Li₇ONTe (Ima2) was studied in r2SCAN, where its formation energy equals -1.08 eV atom⁻¹.

In experiments on MnWO4 (P2/c), the ordered moment is 4.6 μB (for Mn, at a low temperature, by neutron powder diffraction, on a polycrystal). Within r2SCAN, MnWO4 (I41md) is found to have a maximum on-site magnetic moment of 3.94 μ_B, a magnetisation μ0M of 0.00 T and an E(lowest non-FM order) − E(FM) of -30 meV per magnetic atom.

LuCmO3 (Cm) was studied in r2SCAN, where its ρ_calc equals 11.04 g/cm^3, its energy relative to competing phases equals 35 meV atom⁻¹ and its atomization energy per atom equals 6.97 eV atom⁻¹.

Within r2SCAN, NiU₂Si₃ (Fmmm) is found to have a formation energy of -0.57 eV atom⁻¹.

YbBe2N2 (P-3m1) was studied in r2SCAN, where its ρ_calc equals 8.02 g/cm^3, its atomization energy per atom equals 5.04 eV atom⁻¹ and its D(EF) equals 0.37 per eV per atom.

CsBaCrF5 (I4/mmm) was studied in r2SCAN+U+rVV10, where its mean atomic volume equals 17.9 Å³ per atom.

Fe₂PbF₆ (Fddd) was studied in PBE+U, where its theoretical Eg (direct) equals 3.09 eV.

Within r2SCAN, SnTb₃N (Pm3̄m) is found to have a ρ_calc of 9.12 g/cm^3 and a D(EF) of 0.51 per eV per atom.

Within r2SCAN+U, FePdF6 (P-1) is found to have a ρ_calc of 4.55 g/cm^3 and an energy relative to competing phases of 45 meV atom⁻¹.

elpasolite cesium lithium lanthanum chloride was studied in r2SCAN+rVV10, where its bulk modulus B0 equals 25 GPa.

Ga₂PdTm (Cmcm) was studied in PBE (remark: 4f levels left out), where its theoretical bandgap energy equals 0.00 eV.

Eu₃SiO (Pnma) was studied in PBE, where its formation energy equals -1.42 eV atom⁻¹.

MnBr₂·2H₂O (Immm) was studied in r2SCAN+rVV10, where its mean atomic volume equals 13.9 Å³ per atom.

Within r2SCAN, Pt₅Co₄Nb (Pmmm) is found to have a formation energy of -0.31 eV atom⁻¹.

Within HSE06, MnSr₂O₃F (P4/nmm) is found to have a theoretical bandgap energy of 2.82 eV.

Bi2MnFeO6 (Cm) was studied in r2SCAN+U+rVV10, where its maximum on-site magnetic moment equals 3.82 μ_B, its magnetisation μ0M equals 0.00 T and its E(lowest non-FM order) − E(FM) equals -86 meV per magnetic atom.

Within r2SCAN, Ga₈CeK (P4/mmm) is found to have a formation energy of -0.37 eV atom⁻¹.

Ni₃O₄ (Cmmm) was studied in a study of an altermagnet's splitting in HSE06 (with r2SCAN's k-mesh correction) (remark: from a coarse k-mesh), where its mean altermagnetic spin-splitting energy calculated with the HSE06 hybrid functional equals 0.096 eV.

Within r2SCAN+rVV10, Zr₂AlLiS₆ (P3̄1m) is found to have a net magnetization of 0.00 μ_B/atom.

ReCdF₆ (P4/m) was studied in r2SCAN, where its ρ_calc equals 4.95 g/cm^3 and its atomization energy per atom equals 4.03 eV atom⁻¹.

Within r2SCAN, BiAgCa (P6₃/mmc) is found to have a shear modulus μ of 21 GPa and a Young modulus of 55 GPa.

LiBaSF (P4/nmm) was studied in DD-r2SCANH with spin-orbit coupling, where its theoretical bandgap energy equals 5.75 eV.

Within r2SCAN+rVV10, Ni2MnO6 (P-31m) is found to have a shear modulus μ of 50 GPa and a Young modulus of 125 GPa.

Within r2SCAN, ordered Mg₀.₈Zn₀.₂Zr (P4mm) is found to have a theoretical bandgap energy of 0.00 eV.

Cs4Rb3Ni2F11 (I4mm) was studied in r2SCAN+U, where its net magnetization equals 0.00 μ_B/atom.

Within HSE06, tetragonal sodium tetrathioantimonate is found to have a theoretical Eg (direct) of 3.17 eV, a ρ_calc of 2.80 g/cm^3 and an energy relative to competing phases of -10 meV atom⁻¹.

Within r2SCAN, Pt₂LuGd₂ (P4/mbm) is found to have a shear modulus μ of 23 GPa and a Young modulus of 64 GPa.

Within r2SCAN, USiSe (I4/mmm) is found to have a formation energy of -1.00 eV atom⁻¹.

Pd₂NaH₂ (P3̄m1) was studied in r2SCAN, where its H s-projected DOS at the Fermi energy equals 0.041 per eV per atom of any kind.

Within r2SCAN+rVV10, InScNa₂Br₆ (Cmc2₁) is found to have a ρ_calc of 3.81 g/cm^3, an energy relative to competing phases of 36 meV atom⁻¹ and an atomization energy per atom of 3.42 eV atom⁻¹.

Ba₂OCl₂ (Ibam) was studied in r2SCAN+rVV10, where its ρ_calc equals 4.23 g/cm^3, its energy relative to competing phases equals 0 meV atom⁻¹ and its atomization energy per atom equals 4.98 eV atom⁻¹.

Within r2SCAN, PdYbAs (P6₃/mmc) is found to have a shear modulus μ of 33.5 GPa and a Young modulus of 89.4 GPa.